First-principles data

KCaP [Pnma] by r2SCAN+U ΔSCF, scaled to measurement => lowest Eu²⁺ 4f–5d absorption energy 2.14 eV, energy of the radiative 5d → 4f transition of divalent europium 1.84 eV
Li2Mg3F8 [C2/m] by r2SCAN => ΔEf -3.61 eV atom⁻¹
ilmenite-type LiTaO3 [R-3] by r2SCAN => crystal density 7.00 g/cm^3, decomposition energy ΔEd (compound minus competing phases) 52 meV atom⁻¹, cohesive energy 6.48 eV atom⁻¹; vs experiment: LiTaO3 (trigonal, R3c): density 7.454 g/cm³ (298 K, X-ray density)
GaN: GaN with 1 C and 3 F added, in charge state −1, structure 375795 by PBEsol => energy relative to the starting structure 0.20 eV
PdS6Br2 [P2_1/c] by G0W0 from r2SCAN => calculated G0W0 band gap 3.08 eV
LaTaC2 [C2/m] by r2SCAN => atomic volume 15.6 Å^3/atom
SiO2: α-quartz with 1 C, 1 Na and 1 O added, in charge state +1, structure b69699 by PBEsol => energy relative to the starting structure -0.13 eV
LuCu2InO4 [Pnnm] by r2SCAN => net magnetic moment μ 0.00 μ_B/atom
BaIn2As2 [P6_3/mmc] by HSE06 => calculated energy band gap 0.08 eV
1:1:1 Br/H/OLi-terminated 3C-SiC(111) (Si face, −2.3% strain) by PBEsol (remark: counted from the hydrogen-terminated face) => additional surface stress -1.02 N/m
Na4B2O5 [C2/c] by r2SCAN => ΔEf -2.20 eV atom⁻¹
ZrNiGa2 [I4mm], He_i by r2SCAN => binding energy of a single interstitial He atom -3.03 eV, lattice volume expansion due to a single helium interstitial 8.4 Å3, net cell magnetic moment change ΔM for one added He atom 0.00 μ_B
LiSr3SbO6 [R-3c] by r2SCAN => calculated energy band gap 4.06 eV
ScAlO3 [R3m] by r2SCAN => atomic volume 10.4 Å^3/atom; vs experiment: ScAlO3 (Pnma): volume 9.30 Å³/atom (293 K, diffraction)
GeS3Cl [R32], (0001) surface by r2SCAN+D4 => surface formation energy 0.07 J/m²
BaMg2Pb2 [I4/mmm], (114) surface plane by r2SCAN => surface formation energy 0.56 J/m²
YPdAs [P4/nmm] by r2SCAN+rVV10 => ΔEf -1.26 eV atom⁻¹
Li3AlTe3 [C222_1] by r2SCAN+rVV10 => net magnetic moment μ 0.00 μ_B/atom
TlOCl [Pmmn] by HSE06+D3 => net magnetic moment μ 0.00 μ_B/atom
LiMgAuSn [F-43m] by r2SCAN => atomic volume 18.2 Å^3/atom; vs experiment: volume 16.89 Å³/atom (diffraction)
Tl knocked out of GaSb at +2.5% strain by PBEsol Born-Oppenheimer dynamics with relativistic knock-on kinematics => minimum incident electron energy to displace an atom 380 keV
EuSiF6 [R-3m] by r2SCAN (remark: the magnetic order is undecided) => largest atomic magnetic moment 6.86 μ_B, magnetization 0.87 T, lowest energy among non-FM spin configurations, referenced to FM 0.0 meV per magnetic atom
Rh3In3Sn4 [Im-3m] by r2SCAN => calculated energy band gap 0.00 eV
La3Pb [Pm-3m], (111) surface plane by PBE => surface formation energy 0.73 J/m²
ZrSeS [C2/m] by r2SCAN+rVV10 => atomic volume 30.0 Å^3/atom
SrAuIn [Pnma], (112) surface plane by r2SCAN+rVV10 => surface formation energy 0.89 J/m²
Au/Rh/Pd(111) by RPBE with the computational hydrogen electrode => oxygen reduction overpotential 0.799 V
Ba4AuGaSn2 [Amm2] by r2SCAN+rVV10 => atomic volume 36.7 Å^3/atom
chalcopyrite CuGaS2 [I-42d], (101) surface by r2SCAN => surface formation energy 0.59 J/m²
SnS with Na impurities at 10^18 cm⁻³, grown at 700 °C under conditions corresponding to 1 on a scale from anion-poor (0) to anion-rich (1) by HSE (33% exact exchange) defect energies in mass action => common logarithm of the number of holes per cubic centimeter 19.76, log10 of the compensating charge density in cm⁻³ 15.46, dopant supersaturation -0.548 eV
Ba3Al3Si [Imm2] by r2SCAN => crystal density 3.69 g/cm^3, decomposition energy ΔEd (compound minus competing phases) 46 meV atom⁻¹, cohesive energy 3.41 eV atom⁻¹, D(EF) 0.40 per eV per atom
Rb2HgF4 [I4/mmm] by HSE06 => calculated energy band gap 3.60 eV